Computed values

Task: estimate the PBEsol result for NbW2V3C3 in R3.
Answer: mean atomic volume 11.7 A^3/atom

Q: What does PET-OMat-S+D3(BJ) (machine-learned potential) give for trigonal ScInSe3 (scandium indium selenide) in P3m1?
A: The mean atomic volume is 26.1 A^3/atom.

Task: estimate the PET-OMat-S (machine-learned potential) result for L10 GaTi.
Answer: mean atomic volume 15.8 A^3/atom

Task: estimate the PET-OMat-S (machine-learned potential) result for SrCa4 in I4/m.
Answer: mean atomic volume 44.5 A^3/atom

Task: estimate the r2SCAN+D3(BJ) result for monoclinic O6SeTe in C2.
Answer: mean atomic volume 12.5 A^3/atom

Task: estimate the PBEsol result for cubic NiS (nickel sulfide) in Fm-3m.
Answer: mean atomic volume 12.6 A^3/atom
Experiment gives NiS (R3m) a volume of 14.02 Å³/atom (diffraction).

Task: estimate the PET-OMat-S (machine-learned potential) result for monoclinic ordered Hf0.5Zr0.5N in P2/m.
Answer: mean atomic volume 11.9 A^3/atom

Task: estimate the Tersoff (force field) result for Si.
Answer: mean atomic volume 20.0 A^3/atom
In experiments on it, the volume is 20.02 Å³/atom (diffraction).

Q: What does PBE give for orthorhombic ordered Si0.5Ge0.5 in Iba2?
A: The mean atomic volume is 20.0 A^3/atom.

Task: estimate the MACE-MPA-0+D3(BJ) (machine-learned potential) result for Rh2O3(II)-type In2O3.
Answer: mean atomic volume 12.6 A^3/atom
In the lab, In2O3 (R-3c) shows a volume of 12.61 Å³/atom (diffraction).

Task: estimate the PBEsol result for tetragonal Pt-Pd compound PtPd2 in I4/mmm.
Answer: mean atomic volume 14.6 A^3/atom

Q: What does r2SCAN give for hexagonal Cd3Se2Te in P63mc?
A: The mean atomic volume is 31.0 A^3/atom.

Q: What does PET-OMat-S (machine-learned potential) give for monoclinic ordered Sn0.125Si0.875 in Pm?
A: The mean atomic volume is 22.1 A^3/atom.

Task: estimate the PBEsol result for theta-Al2O3.
Answer: mean atomic volume 9.5 A^3/atom
Measurements on Al2O3 (C2/m) find a volume of 9.37 Å³/atom (diffraction).

Task: estimate the PET-OMAD-S (machine-learned potential) result for orthorhombic MgSeTe2Zn2 in Imm2.
Answer: mean atomic volume 27.6 A^3/atom

Q: What does r2SCAN give for monoclinic ScGa3Al2N6 (scandium gallium aluminum nitride) in Cm?
A: The mean atomic volume is 11.6 A^3/atom.